First-principles data

* Na6HF5 (space group C2/m): r2SCAN shifted to the HSE06 gap long-wavelength limit of the optical refractive index n∞ 1.38, electronic dielectric constant 1.90, 589 nm refractive index 1.39, static electronic birefringence 0.000, refractive-index anisotropy at 589 nm 0.000, Abbe coefficient 55
* Y3Sc2Rh3 (space group Cmcm): r2SCAN wavelength of the reflectance dip 490 nm, reflectance at the dip 46 %
* BaCu2Te2Se6 (space group P-1): r2SCAN+rVV10 absolute value of the nuclear quadrupole coupling constant of copper 23.8 MHz, highest ν_NQR(Cu) 12.1 MHz, electric field gradient (EFG) Vzz at tellurium nuclei -81.7 ×10²¹ V/m², EFG asymmetry (Te) 0.30
* K2TeSe3 (space group P21/c): r2SCAN+rVV10 conduction-band effective mass 0.98 mₑ
* Sc4AgAl12 (space group Im-3m): r2SCAN average Sc Bader charge 1.36 e, average Ag Bader charge -2.62 e, average Al Bader charge -0.23 e
* IrSe2F (space group P3m1): r2SCAN+rVV10 shifted to the HSE06 gap ordinary refractive index at 589 nm 3.90, refractive index at 589 nm for light polarized along c 2.84
* SrHgF6 (space group R-3m): r2SCAN volume 14.1 Å³ per atom
* CaYIn4 (space group Pmmm): r2SCAN smallest indium–indium separation d_min 2.84 Å, minimum yttrium–indium bond distance d_min 3.38 Å, minimum calcium–indium bond distance d_min 3.39 Å
* RbFeMo2O8 (space group P-3): r2SCAN+U largest sphere-integrated spin magnetisation 4.05 Bohr magnetons [observed: ordered moment = 3.9 μB (for Fe, 2 K, neutron diffraction)]
* Ba2CaPd3O6 (space group Fmmm): r2SCAN + spin-orbit coupling magnitude of the valence-band spin splitting 0.00 meV, linear-in-k valence-band spin-splitting parameter 0.00 eV Å, SOC-induced conduction-band spin splitting 0.00 meV, CB spin-splitting coefficient α 0.00 eV Å
* CuMnSnTe3 (space group P2_1/m): r2SCAN+rVV10 E_form -0.27 eV/atom
* MgPt3Cu2 (space group Cmmm): r2SCAN ε2^inter(0.5 eV) 72, ε2^inter(0.75 eV) 44, ε2^inter(1 eV) 30, ε2^inter(1.25 eV) 23, ε2^inter(1.5 eV) 20, ε2^inter(2 eV) 16
* TiNi9In2 (space group P4/mmm): r2SCAN Ti atomic magnetic moment μ(Ti) -0.12 Bohr magnetons
* ZnBeS2 (space group I-42d): r2SCAN minimum beryllium–sulfur bond distance d_min 2.12 Å, minimum zinc–sulfur bond distance d_min 2.32 Å
* FrTl2F7 (space group Cmmm): r2SCAN volume 17.7 Å³ per atom
* IrH7F12 (space group C2/m): r2SCAN+rVV10 magnetization M 0.00 μB/atom
* Mg2ZnIn3 (space group Cm): r2SCAN volume 22.3 Å³ per atom
* NiMoO4 (space group P2_1/c): r2SCAN+U me* at 11° from a 7.8 mₑ, electron effective mass in a direction tilted 11 degrees from the perpendicular to the ab plane 10 mₑ, electron effective mass along the b axis 16 mₑ
* CsKPdCl6 (space group P312): r2SCAN+rVV10 volume 34.5 Å³ per atom
* BaSrAs6 (space group Cm): r2SCAN+rVV10 incompressibility 44 GPa
* LaTiO3 (space group R-3c): r2SCAN+U per-atom electron population of the occupied O(2p) states 4.9, VBM-referenced center of mass of the occupied O 2p partial DOS -4.88 eV
* BaIrCuAl5 (space group Imm2): r2SCAN bandwidth of hyperbolic dispersion 0.00 eV, average imaginary part of the interband relative permittivity (800–2500 nm) 36
* LaGeSb (space group Cmcm): r2SCAN+rVV10 ε2^inter(0.5 eV) 33, ε2^inter(0.75 eV) 30, ε2^inter(1 eV) 24, ε2^inter(1.25 eV) 21, ε2^inter(1.5 eV) 14, ε2^inter(2 eV) 13
* Mg2Rh5SiB2 (space group P4/mbm): r2SCAN ε2^inter(0.5 eV) 46, ε2^inter(0.75 eV) 44, ε2^inter(1 eV) 31, ε2^inter(1.25 eV) 23, ε2^inter(1.5 eV) 19, ε2^inter(2 eV) 17
* K2Tl3Cl5 (space group C2/m): r2SCAN+rVV10 hole effective mass perpendicular to the bc plane 2.1 mₑ, hole mass parallel to the c-axis 5.6 mₑ, effective hole mass parallel to b 8.4 mₑ
* ScVGe (space group P4/nmm): r2SCAN per-atom electron population of the occupied Ge(4p) states 3.4, centre of gravity of the occupied Ge 4p states with respect to the Fermi energy -2.83 eV
* Ba2NdMoO6 (space group C2/m): r2SCAN+U effective hole mass parallel to b 3.3 mₑ, effective mass of holes along c* 3.4 mₑ, hole effective mass along [100] 39 mₑ
* LaMnCuSi2 (space group I-4m2): r2SCAN La atomic magnetic moment μ(La) 0.06 Bohr magnetons, Mn atomic magnetic moment μ(Mn) 3.56 Bohr magnetons, Cu atomic magnetic moment μ(Cu) 0.05 Bohr magnetons, Si atomic magnetic moment μ(Si) -0.05 Bohr magnetons
* AgMnZrS4 (space group Imma): r2SCAN shifted to the HSE06 gap long-wavelength limit of the optical refractive index n∞ 3.53, electronic dielectric constant 12.4, 589 nm refractive index 3.15, static electronic birefringence 0.191, refractive-index anisotropy at 589 nm 0.898, threshold energy for direct absorption of 1 per micrometer 0.93 eV
* CaVF7 (space group P21/m): r2SCAN stiffness coefficient c44 35.1 GPa, stiffness coefficient c55 25.4 GPa, stiffness coefficient c66 20.1 GPa, stiffness coefficient c15 12.1 GPa, stiffness coefficient c25 -10.3 GPa, stiffness coefficient c35 23.5 GPa
* Y3Au4Zn2 (space group Amm2): r2SCAN unscreened intraband plasma energy 4.30 eV, lowest principal unscreened plasma frequency 3.79 eV, lowest plasmon frequency 11.99 eV, absorptance averaged over the solar spectrum in the opaque limit 38 %, T_lum (film thickness 10 nm) 24 %, bandwidth of hyperbolic dispersion 0.00 eV
* Rb3ScPa2Te6 (space group C2/m): r2SCAN+rVV10 electric field gradient (EFG) Vzz at scandium nuclei -0.35 ×10²¹ V/m², EFG asymmetry (Sc) 0.94, absolute value of the nuclear quadrupole coupling constant of scandium 1.88 MHz, highest ν_NQR(Sc) 0.365 MHz